* thiospinel FeSc₂S₄: r2SCAN meta-GGA volume 20.7 Å³/atom [observed: volume 20.68 Å³/atom (diffraction)]
* CaTiSi₂O₆ (space group C2/c): r2SCAN meta-GGA volume 11.4 Å³/atom
* Ta₂CoC (space group P6₃/mmc): r2SCAN meta-GGA volume 13.3 Å³/atom
* Cs₄Tc₆S₁₃ (space group C2/c): r2SCAN+rVV10 volume 24.8 Å³/atom
* Lu2O3 (space group Pnma): r2SCAN+rVV10 volume 11.8 Å³/atom [observed: Lu2O3 (I213): volume 14.02 Å³/atom (diffraction)]
* K2IrO3 (space group Immm): r2SCAN+rVV10 volume 16.7 Å³/atom
* Tl₄CdTe₃ (space group Iba2): r2SCAN+rVV10 volume 32.4 Å³/atom
* BaLaCuSe₃ (space group Cmcm): DFT (PBE) volume 28.4 Å³/atom
* RbNiCrF6 (space group Imma): r2SCAN meta-GGA volume 14.7 Å³/atom
* Li5V3O8 (space group P212121): r2SCAN+U volume 8.6 Å³/atom
* LiNb2Se4 (space group P-3m1): r2SCAN+rVV10 volume 19.7 Å³/atom
* BaCa3Si2O8 (space group P21/m): r2SCAN meta-GGA volume 15.1 Å³/atom
* CrTc₃O₆ (space group P1): r2SCAN+U volume 10.3 Å³/atom
* Y₂Ti₂O₅Se₂ (space group I4/mmm): r2SCAN meta-GGA volume 15.8 Å³/atom
* CsCuHgSe2 (space group Cccm): r2SCAN+rVV10 volume 26.7 Å³/atom
* SrTiF4 (space group I41/amd): r2SCAN+U volume 13.7 Å³/atom
* SrY4Ge3 (space group P-6c2): r2SCAN meta-GGA volume 26.5 Å³/atom
* α-MgAgSb: r2SCAN meta-GGA volume 22.4 Å³/atom [observed: volume 22.27 Å³/atom (diffraction)]
* BaTaN₂ (space group P4/nmm): r2SCAN meta-GGA volume 17.2 Å³/atom
* Rb₂LiGaBr₆ (space group Fm3̄m): r2SCAN+rVV10 volume 28.7 Å³/atom
* LuAlO₃ (space group Ia3̄): r2SCAN meta-GGA volume 11.2 Å³/atom
* Fr2Fe2U3O13 (space group R-3m): r2SCAN+U volume 18.2 Å³/atom
* melilite-type Sm₂Be₂SiO₇: HSE06 hybrid DFT volume 11.0 Å³/atom
* FeO(OH) (space group Cm): r2SCAN+U volume 11.1 Å³/atom [observed: FeO(OH) (Cmc21): volume 9.32 Å³/atom (diffraction)]